1. NbSnTe4 (space group P3m1, #156), +1.5% biaxial strain in the (0001) plane: revPBE density of states within about 0.2 eV of the Fermi level 0.824 states/eV per atom
2. CsI (space group P6_3/mmc, #194), at 1 GPa: PBE volume 55.1 Å³ per atom [expt.: CsI (Pm-3m) at ambient pressure: volume 47.62 Å³/atom (diffraction)]
3. TiMoSi4 (space group Amm2, #38), -2.4% biaxial strain in the (100) plane: SCAN density of states within about 0.2 eV of the Fermi level 0.592 states/eV per atom
4. Si3Ge2Sn (space group Imm2): PBEsol volume 23.2 Å³ per atom
5. Ti4AlN3 MAX phase: PET-MAD-S 1.6 (machine-learned potential) volume 11.3 Å³ per atom [expt.: volume 11.33 Å³/atom (diffraction)]
6. TiMoSe2S2 (space group P-6m2, #187), on the lattice of WMoSe2S2: rev-vdW-DF2 density of states at the Fermi level 0.273 states/eV per atom
7. chalcopyrite CdSnAs2 (space group I-42d): r²SCAN+D3(BJ) bulk modulus 58 GPa
8. GeSn3O8 (space group P3): PBEsol volume 22.1 Å³ per atom
9. La4Rh3 (space group I-43d): LAK density of states within about 0.4 eV of the Fermi level 0.541 states/eV per atom
10. Ta2WMo2 (space group I4mm, #107): r²SCAN density of states within about 0.2 eV of the Fermi level 0.484 states/eV per atom
11. Lu4Mn13C4 (space group Cmmm, #65): PBE net magnetic moment 0.81 μB per atom
12. BaLiAgGeSe4 (space group I-4, #82), +3% uniaxial strain along [001], other dimensions held: PBEsol (remark: doubtful) mean electronic relative permittivity 7.036, long-wavelength refractive index (mean over directions) 2.653
13. MgO (space group P63/mmc): HSE06@PBE calculated smallest direct gap 4.343 eV [expt.: MgO (Fm-3m): band gap 7.6 eV]
14. ordered In0.25Al0.75P0.5As0.5 (space group Pmm2, #25), -1.5% biaxial strain in the (010) plane: PBEsol longest distance from Al to its first shell of neighbours 2.449 Å, strain normal to the (010) plane 1.073 %
15. W3MoO12 (space group Pmm2): PET-OMAD-S (machine-learned potential) (remark: without LO-TO splitting) highest zone-center phonon frequency 1012 cm⁻¹
16. ScAlO3, sheet: PBE lowest optical phonon at the zone centre (negative if imaginary) -47.27 cm⁻¹
17. HfMo2VO8 (space group P-4m2, #115): PET-OMat-S (machine-learned potential) (remark: doubtful: it relaxed to a cell whose proportions differ from the given one's by over 8%) shear modulus (Hill average) 44.73 GPa, Young's modulus (Hill average) 123.4 GPa, elastic constant C11 296.6 GPa, elastic constant C12 161.0 GPa, elastic constant C13 115.7 GPa, elastic constant C33 205.1 GPa
18. Hf6S10TeSe, sheet: HSE06 calculated band gap 1.39 eV
19. ordered Al0.5In0.5N (space group Pm, #6), Pm order with 44% unlike pairs: PBEsol lattice constant a 5.361 Å, lattice constant b 3.075 Å, lattice constant c 7.607 Å, density 6.747 g/cm³, mean distance to the nearest neighbour 2.119 Å, β of the conventional cell 90.05 °
20. BaPd2PAs (space group P4/mmm, #123), +1% biaxial strain in the (001) plane: PBE mean in-plane stress, positive in tension 1.052 GPa
21. ordered HgTe0.75S0.25 (space group Cmmm, #65), on the lattice of Pb4Te3S: PBE calculated band gap 0.00 eV
22. Ag2Cu3NiSn2 (space group R3m, #160), at 4.5 GPa: MACE-MPA-0 (machine-learned potential) volume 15.3 Å³ per atom
23. Rb7MnP4 (space group Pmn2_1, #31): PBE lattice constant a 10.49 Å, lattice constant b 9.351 Å, lattice constant c 8.506 Å
24. InScN2 (space group Cm), on the lattice of InGaN2: PBE (remark: doubtful) hole mass (harmonic mean over directions) 1.087 m_e
25. CoPd (space group P3m1, #156), -1% biaxial strain in the (11-20) plane: PBE net magnetic moment 1.05 μB per atom [expt.: unstrained CoPd (alloy, Fm-3m): saturation moment per atom 1.165 μB (magnetic induction)]
26. Na2V3S6Te (space group P-62m): PBEsol volume 18.2 Å³ per atom
27. TlAg2AsO4 (space group I-42m, #121): SevenNet-l3i5 (machine-learned potential) (remark: without LO-TO splitting) highest zone-center phonon frequency 707 cm⁻¹
28. CdGa2PbO6 (space group P-3m1): vdW-DF-cx density of states within about 0.2 eV of the Fermi level 0.280 states/eV per atom
29. B2 MgAu, at 15 GPa: AM05 density of states within about 0.2 eV of the Fermi level 0.253 states/eV per atom, mean Fermi velocity 14.01 10⁵ m/s
30. ordered Ge0.25Si0.75 (space group P2/m, #10): LDA calculated band gap 0.33 eV
31. tetragonal PbTiO3 (space group P4mm, #99): r²SCAN lowest optical phonon at the zone centre (negative if imaginary) 96.58 cm⁻¹
32. ordered Mg0.75Zn0.25O (space group Pm-3m, #221): PBEsol formation energy -2.42 eV per atom